DFT results

compound	symmetry	case	method	remark	elastic Debye temperature [K]	measured
PbNi2La	Pmma	-	PET-OMat-S (machine-learned potential)	-	185.9	-
SnNi2Gd2Ge	P-6m2	(1+1) SL	PET-OMat-S (machine-learned potential)	-	232.6	-
SrBaSe4Te2	P-4	(1+1) SL	MACE-MPA-0 (machine-learned potential)	-	161.4	-
ZnAuPt2	P4/mmm	-	DFT (PBEsol)	-	249.9	-
Pd4TeS	P-6m2	(1+1) SL	PET-MAD-S 1.6 (machine-learned potential)	-	175.1	-
Ta6RhSb	Pm-3	1 + 1 superlattice	MACE-MPA-0 (machine-learned potential)	-	296.7	-
Ag2Y2Sr2SeSTe4	Amm2	-	MACE-MPA-0 (machine-learned potential)	-	211.6	-
Ga4P2AsSb	I-4	-	GFN1-xTB (tight binding)	-	298.4	-
CuCNSe	R3m	-	DFT (PBEsol)	-	255.8	-
Si2SnGe	P-4m2	(1+1) SL	DFT (PBEsol)	-	372.7	-
PtPdV	Pmmm	(1+1) SL	hybrid DFT (HSE06)	-	368.1	-
NbTaAsP	Cm	(1+1) SL	PET-MAD-S 1.6 (machine-learned potential)	-	420.9	-
V2LuLaO8	I-4m2	(1+1) SL	PET-MAD-S 1.6 (machine-learned potential)	-	375.1	-
Cu3CoCd4	P4/mmm	-	DFT (r2SCAN)	doubtful	254.3	-
Ni4In3Sn3	P2/m	1 + 1 superlattice	DFT (PBEsol)	-	271.0	-
Pd2Pt2Mo	C2/m	-	MACE-MPA-0 (machine-learned potential)	-	342.0	-
Zn2Ni2SrBaSi4	C222	-	PET-OMat-S (machine-learned potential)	-	374.1	-
Cu2NaKTeSe	P3m1	(1+1) SL	DFT (r2SCAN)	-	253.7	-
Ni3Ir	Imm2	-	SevenNet-0 (machine-learned potential)	-	348.5	-
CaSrRb2AsP	Pm	(2+2) SL	DFT (r2SCAN)	-	181.7	-
MgSiAsP	I212121	(1+1) SL	PET-MAD-S 1.6 (machine-learned potential)	-	399.6	-
PdPtZr3Hf3	R3	(1+1) SL	PET-OMat-S (machine-learned potential)	-	201.1	-
Ta8MnFeP2	P422	1 + 1 superlattice	MACE-MPA-0 (machine-learned potential)	-	349.6	-
Co2Al2SiGe	P4mm	1 + 1 superlattice	PET-OMat-S (machine-learned potential)	-	491.1	-
Cd2Zn2S2SeTe	C2	(1+1) SL	SevenNet-0 (machine-learned potential)	-	196.6	-
RuTiZrHfN4	P2/m	(1+1) SL	PET-MAD-S 1.6 (machine-learned potential)	-	554.8	-
Bi2PbSnO4Cl2	Amm2	-	MACE-MPA-0 (machine-learned potential)	-	183.1	-
Fe7Hf2	C2/m	-	PET-OMat-S (machine-learned potential)	-	324.2	-
PdTeSe	P3m1	(1+1) SL	r2SCAN+D3(BJ)	-	191.0	PdTeSe (alloy, CdI2-type 1T, Se/Te disordered, P-3m1): Debye temperature = 213 K (calorimetric, specific heat)
Ni2Pd3Au	Cmmm	-	PET-OMat-S (machine-learned potential)	-	278.8	-
GaAlN2	R3m	(2+2) SL	DFT (r2SCAN)	-	757.1	-
TiCrMn	I4mm	-	hybrid DFT (HSE06)	-	607.1	-